First-principles data

As measured, In (I4/mmm) has a band gap of 0 eV (a metal, no gap). Within LDA, indium (In) in I-43d is found to have a calculated bandgap energy of 0.00 eV. The (110) surface of Pb5S2Se3 in C2/m (16.4 Å film) was studied in r2SCAN+rVV10 (remark: doubtful: it includes the strain energy of another functional's geometry), where its surface energy equals 0.51 J/m². The (10-10) surface of Laves phase Mg₂Cu₃Si (12.9 Å thick) was studied in AM05, where its workfunction equals 3.52 eV. Within PBEsol, an Au-on-Cd substitution (Au_Cd) in cadmium telluride (CdTe) in I-4m2 ((001)-oriented, in-plane biaxial strain of +0.75%, 1 of 16 sites doped) is found to have a substitution energy of 1.38 eV. In experiments on bulk TaTe2 (C2/m), the band gap is 0 eV (metallic, no gap). A two-dimensional structure of 1T'-tantalum ditelluride in C2/m (1-layer) was studied in r2SCAN+D3(BJ), where its calculated bandgap energy equals 0.00 eV. A neutral vacancy on the Ru sublattice (V_Ru) in Heusler TiRu₂Al (cell size N_atoms = 32) was studied in r2SCAN, where its mean outward relaxation of the nearest neighbours around the defect equals -0.006 angstrom and its largest displacement of a host atom equals 0.020 angstrom. The (010) surface of fergusonite YNbO4 in C2/c (10.9 Å film) was studied in r2SCAN+D3(BJ)-ATM, where its ionization energy equals 7.40 eV. In experiments on Mo2 S3 Se1 (alloy, P63/mmc), the optical gap is 1.79 eV (1 layer, photoluminescence). Mo2 S3 Se1 in P2₁/m was studied in HSE06@PBE, where its calculated bandgap energy equals 1.18 eV. A neutral vacancy on the In sublattice (V_In) in In2 N5 Sc3 in R-3m (cell size N_atoms = 30) was studied in PBE, where its mean outward relaxation of the nearest neighbours around the defect equals 0.125 angstrom and its largest displacement of a host atom equals 0.132 angstrom. The (110) surface of chalcopyrite AgInSe2 in I-42d (6.6 Å film) was studied in r2SCAN, where its average nearest-neighbor distance ⟨d_NN⟩ equals 2.557 angstrom, its slab thickness between the outermost nuclei equals 5.041 angstrom and its minimum atomic pair distance r_min equals 2.506 angstrom. The (11-20) surface of Al3 Ga1 Sb4 in R3m (4.4 Å thick) was studied in r2SCAN+D3(BJ) (remark: doubtful: it includes the strain energy of another functional's geometry), where its surface energy equals 0.62 J/m². Within PBEsol, Cd2 Mg7 Te10 Zn1 in Pm is found to have a formation energy of -0.68 eV per atom. A Fe-on-Mo substitution (Fe_Mo) (site 3 of 3) in Mo3 S8 W1 in Pmm2 (1 of 6 replaced) was studied in PBE+D3(BJ), where its substitution energy equals 2.84 eV. Within HSE03, the (110) surface of RbKBrI in P4/mmm (10.6 Å film) is found to have a CBM depth below vacuum of 1.58 eV. Within PBE, Al1 Au1 in P2₁/m is found to have a minimum atomic pair distance r_min of 2.617 angstrom. TiMoC in P3m1 was studied in PBE, where its lowest Γ-point phonon frequency excluding acoustic modes (imaginary reported as negative) equals 172.0 1/cm. In2GaAlAs2N2 in Pm was studied in PBEsol, where its calculated bandgap energy equals 0.00 eV. A two-dimensional structure of Al3 B1 P4 was studied in PET-OMat-S+D3(BJ) (machine-learned potential) (remark: doubtful: the cell and its end members may not have kept one structure), where its mixing enthalpy ΔH_mix with respect to BP and AlP in the same 2D structure equals 138.0 meV per atom. Within HSE06@PBE, the (11-20) surface of Pb1 S1 Se1 Sn1 in R3m (4.2 Å thick) is found to have a calculated bandgap energy of 1.88 eV. In experiments on Gd2O3 (Ia-3), the electron affinity is 2.5 eV. Within r2SCAN, the (0001) surface of hexagonal gadolinium oxide in P-3m1 (5.8 Å thick) is found to have a CBM depth below vacuum of 2.20 eV. The (100) surface of Mo1 W1 in Cmmm (11.0 Å thick) was studied in PBEsol, where its calculated bandgap energy equals 0.00 eV. As measured, Ag (Fm-3m) has a mean surface energy of 1.1 J/m². The (110) surface of silver (Ag) (7.2 Å thick) was studied in PET-OMat-S (machine-learned potential), where its surface energy equals 0.86 J/m². Within PBEsol, the (110) surface of B2 RuTi (6.5 Å thick) is found to have a near-Fermi-level density of states (DOS, window half-width ≈ 0.2 eV) of 0.738 states/eV per atom. Within SevenNet-l3i5+D3(BJ) (machine-learned potential), K3NaTa2Nb2O12 in P-4m2 is found to have a volume of 12.9 Å3/atom. Within PBE+D3, the (110) surface of Cd1 In1 in P4/nmm (4.5 Å thick) (remark: doubtful: it includes the strain energy of another functional's geometry) is found to have a surface energy of 0.62 J/m². A neutral vacancy on the Te sublattice (V_Te) (next to 3 Sb) in As1 Ge2 Sb1 Te5 in P3m1 (36-atom cell, chemical potentials of the pure elements) was studied in LDA (remark: doubtful: it includes the strain energy of another functional's geometry), where its E_f equals 1.68 eV. Within PBE, the (001) surface of platinum (Pt) (7.9 Å thick) is found to have a near-Fermi-level density of states (DOS, window half-width ≈ 0.2 eV) of 1.826 states/eV per atom. In the lab, AlN (P63mc) shows an ionisation energy of 9.5 eV (air-exposed epitaxial film, unchanged after sputter and anneal, synchrotron ARUPS). Within PBE, the (10-10) surface of aluminum nitride (AlN) (5.4 Å thick) is found to have an ionization energy of 5.62 eV. The (100) surface of epsilon-Ag₃Sn (9.8 Å thick) was studied in r2SCAN+D3(BJ)+SOC, where its near-Fermi-level density of states (DOS, window half-width ≈ 0.2 eV) equals 0.274 states/eV per atom. In the lab, Se1 Ta2 (P4/nmm) shows a volume of 18.67 Å³/atom (diffraction). Within MACE-MPA-0 (machine-learned potential), Se1 Ta2 in P4/nmm is found to have a volume of 21.3 Å3/atom. As measured, bulk Ag2GeO3 (phase not stated) has a band gap of 1.8 eV. Within PBEsol, the (100) surface of silver metagermanate (Ag₂GeO₃) in Pmmn (4.6 Å thick) is found to have a calculated bandgap energy of 0.00 eV. The (100) surface of Cr2 Tl1 in I4/mmm (7.6 Å thick) was studied in PBE (remark: doubtful), where its calculated bandgap energy equals 0.00 eV.